DFT results

## Ti4V3Cr5 (space group Amm2)
r²SCAN results
volume dependence of the magnetic moment, ∂ln m/∂ln V: 29.3
bulk modulus (K): 128 GPa

## Ni5Zn3 (space group Cmmm)
r²SCAN results
volume dependence of the magnetic moment, ∂ln m/∂ln V: 2.20
bulk modulus (K): 180 GPa

## GeSmTi (space group I4/mmm)
r²SCAN results
remark: 4f moments left out
volume dependence of the magnetic moment, ∂ln m/∂ln V: 0.42
bulk modulus (K): 85.3 GPa

## AgF5Pd (space group Immm)
r²SCAN results
volume dependence of the magnetic moment, ∂ln m/∂ln V: -0.21
bulk modulus (K): 70.4 GPa

## CoHo8In3 (space group P63mc)
r²SCAN results
remark: 4f moments left out
volume dependence of the magnetic moment, ∂ln m/∂ln V: 5.16
bulk modulus (K): 56.4 GPa

## CuNi3 (space group Cmmm)
r²SCAN results
volume dependence of the magnetic moment, ∂ln m/∂ln V: 0.92
bulk modulus (K): 198 GPa

## Fe3Ge2 (space group P-6m2)
r²SCAN results
volume dependence of the magnetic moment, ∂ln m/∂ln V: 0.80
bulk modulus (K): 139 GPa

## europium iron arsenide (space group I4/mmm)
r²SCAN results
volume dependence of the magnetic moment, ∂ln m/∂ln V: 0.32
bulk modulus (K): 59.7 GPa
observed: bulk modulus = 39.3 GPa (tetragonal, powder, 300 K, high-pressure XRD)

## Fe3PdRh2 (space group P4/mmm)
r²SCAN results
volume dependence of the magnetic moment, ∂ln m/∂ln V: 0.26
bulk modulus (K): 197 GPa

## MnNb3 (space group Immm)
r²SCAN results
volume dependence of the magnetic moment, ∂ln m/∂ln V: 2.29
bulk modulus (K): 125 GPa

## V3Ni4As4 (space group Pm)
r²SCAN results
volume dependence of the magnetic moment, ∂ln m/∂ln V: 2.52
bulk modulus (K): 136 GPa

## GeTi2V (space group P4/mmm)
r²SCAN results
volume dependence of the magnetic moment, ∂ln m/∂ln V: 3.46
bulk modulus (K): 122 GPa

## Th2Zn17-type Al2Fe15Sm2 (space group R-3m)
r²SCAN results
remark: 4f moments left out
volume dependence of the magnetic moment, ∂ln m/∂ln V: 0.68
bulk modulus (K): 120 GPa

## Co4RhGa5 (space group P4/mmm)
r²SCAN results
volume dependence of the magnetic moment, ∂ln m/∂ln V: 2.52
bulk modulus (K): 189 GPa

## BLa2NiPt6 (space group R-3m)
r²SCAN results
volume dependence of the magnetic moment, ∂ln m/∂ln V: 1.85
bulk modulus (K): 155 GPa

## Y2V2Ge2C (space group I4/mmm)
r²SCAN results
volume dependence of the magnetic moment, ∂ln m/∂ln V: 1.52
bulk modulus (K): 108 GPa